TiVSi4 (Amm2), +3% uniaxial strain along [001] by GGA-PBE -> density of states within about 0.2 eV of the Fermi level 0.538 states/eV per atom, energy relative to the unstrained cell 5.053 meV/atom, uniaxial stress, positive in tension 4.123 GPa
trinickel aluminide (Ni3Al) (Fm-3m) by WC (remark: doubtful) -> density of states within about 0.2 eV of the Fermi level 0.744 states/eV per atom
Ag2Ba3 (R-3), -2% uniaxial strain along [11-20] by GGA-PBEsol -> mean transverse strain 0.541 %
GaTlSeTe (Fmmm), +1.6% uniaxial strain along [100] by GGA-PBEsol -> lattice constant a 6.704 Å, lattice constant b 11.34 Å, lattice constant c 11.66 Å, density 7.201 g/cm³, mean distance to the nearest neighbour 2.732 Å, shortest distance from Se to its first shell of neighbours 2.461 Å
hexagonal-diamond Ge (P63/mmc) by r²SCAN -> lowest optical phonon at the zone centre (negative if imaginary) 56.29 cm⁻¹
CdPbS2 (P3m1) by GLLB-SC -> mean electron effective mass 0.47 m_e
GeTaCSn (Pmm2) by MACE-MPA-0 (machine-learned potential) (remark: doubtful: it relaxed to a cell whose proportions differ from the given one's by over 8%) -> volume 19.8 Å³/atom
Hf2BiKO6 (Amm2), at 8 GPa by MACE-MPA-0 (machine-learned potential) -> volume 13.8 Å³/atom
GaInAsSb (P3m1), on the lattice of InGaPSb by GGA-PBEsol -> density of states within about 0.2 eV of the Fermi level 0.066 states/eV per atom
β-Sn3N4 (P63/m), +3% uniaxial strain along [0001] by GGA-PBE -> lattice constant a 8.867 Å, lattice constant c 3.575 Å, density 5.622 g/cm³, mean distance to the nearest neighbour 2.060 Å, shortest distance from N to its first shell of neighbours 2.047 Å, longest distance from N to its first shell of neighbours 2.079 Å; vs measured: unstrained Sn3N4 (γ, spinel, Fd-3m): density 7.42 g/cm³
Ti2HfBa3O9 (Amm2), +2.4% uniaxial strain along [001], other dimensions held by r²SCAN -> energy relative to the unstrained cell 4.852 meV/atom, uniaxial stress, positive in tension 5.071 GPa
ZrHfS4, 2D sheet, +1.2% uniaxial strain along a shortest lattice vector by HSE06@PBE -> calculated smallest direct gap 2.273 eV
GaAlAs2 (P3m1), P3m1 order with 17% unlike pairs by r²SCAN+D3(BJ) -> energy relative to the P3m1 order with 33% unlike pairs -0.870 meV/atom
wurtzite SiGe, +2.4% biaxial strain in the (10-10) plane by GFN1-xTB (tight binding) -> lowest optical phonon at the zone centre (negative if imaginary) 66.74 cm⁻¹
Fe2Rb3O4 (Fdd2) by PBE+U -> lattice constant a 6.249 Å, lattice constant b 11.91 Å, lattice constant c 17.75 Å
CdMnS2 (Cm) by AM05 -> formation energy -0.50 eV/atom
ZnHgTe2 (P63mc) by PET-OMat-S (machine-learned potential) -> formation energy -0.30 eV/atom
manganese selenide (MnSe) (I-4m2), -3.6% biaxial strain in the (110) plane, other dimensions held by WC -> calculated band gap 0.68 eV; vs measured: unstrained MnSe (NaCl type, Fm-3m): band gap 2.5 eV
Ni2FeMn (Pmmm), +1.12% shear strain between [001] and [010] by GGA-PBEsol -> density of states within about 0.4 eV of the Fermi level 0.963 states/eV per atom, largest spin moment on one atom 2.843 μB, energy relative to the unstrained cell 0.661 meV/atom, shear stress 1.751 GPa
Cu5Co3 (Im-3m) by EAM (force field) -> lowest optical phonon at the zone centre (negative if imaginary) -47.73 cm⁻¹
monoclinic GaAlO3 (C2/m) by HSEsol -> calculated band gap 5.16 eV; vs measured: GaAlO3 (alloy, R-3c): band gap 6.45 eV (film, XPS energy-loss onset)
NiPdGeSi (Pmn21), -1% biaxial strain in the (001) plane by GGA-PBEsol -> longest distance from Ni to its first shell of neighbours 2.897 Å, strain normal to the (001) plane 1.107 %
elpasolite InKCs2F6, +3% shear strain between [110] and [001] by DFT-LDA (remark: doubtful) -> hole mass (harmonic mean over directions) 1.958 m_e
NiCuAl2 (P4/mmm), -2% biaxial strain in the (001) plane by GGA-PBE -> lattice constant a 2.869 Å, lattice constant c 6.083 Å, density 5.843 g/cm³, mean distance to the nearest neighbour 2.514 Å, shortest distance from Ni to its first shell of neighbours 2.492 Å, longest distance from Ni to its first shell of neighbours 2.492 Å
AlBN2 (P3m1) by PET-OMAD-S (machine-learned potential) -> volume 8.2 Å³/atom
Mo (Im-3m) by GGA-PBEsol -> elastic constant C44 105.8 GPa; vs measured: C44 109 GPa (bcc, single crystal)
HfZr3O8 (Amm2), at 5 GPa by HSE06@PBE -> calculated band gap 6.17 eV
HfZrSr2S6 (P-3m1) by SevenNet-0 (machine-learned potential) (remark: without LO-TO splitting) -> highest zone-center phonon frequency 373 cm-1
O3-type sodium chromium disulfide (R-3m) by DFT-LDA -> volume 16.7 Å³/atom; vs measured: volume 17.77 Å³/atom (300 K, diffraction)
LaSi2TaO8 (I-4m2), at 7.5 GPa by r²SCAN -> lowest optical phonon at the zone centre (negative if imaginary) 32.37 cm⁻¹
ZrTi2PdSi4 (Pm) by GGA-PBEsol -> lattice constant a 5.061 Å, lattice constant b 3.712 Å, lattice constant c 6.492 Å, density 5.528 g/cm³, mean distance to the nearest neighbour 2.493 Å, β of the conventional cell 92.29 °
cubic BaF2 (Fm-3m), +0.8% uniaxial strain along [111] by PET-OMat-S (machine-learned potential) -> volume 20.7 Å³/atom; vs measured: unstrained BaF2 (Fm-3m): volume 19.86 Å³/atom (diffraction)